First-principles data

We ran HSE06 on HgN2O6 (Ccce) and found that its calculated Eg is 3.4 eV. Measurements on BaS2 (C2/c) find a band gap of 2.72 eV (nanostructure, diffuse reflectance). When BaS2 (C2/c) is calculated with r²SCAN+rVV10, the calculated Eg is 1.9 eV.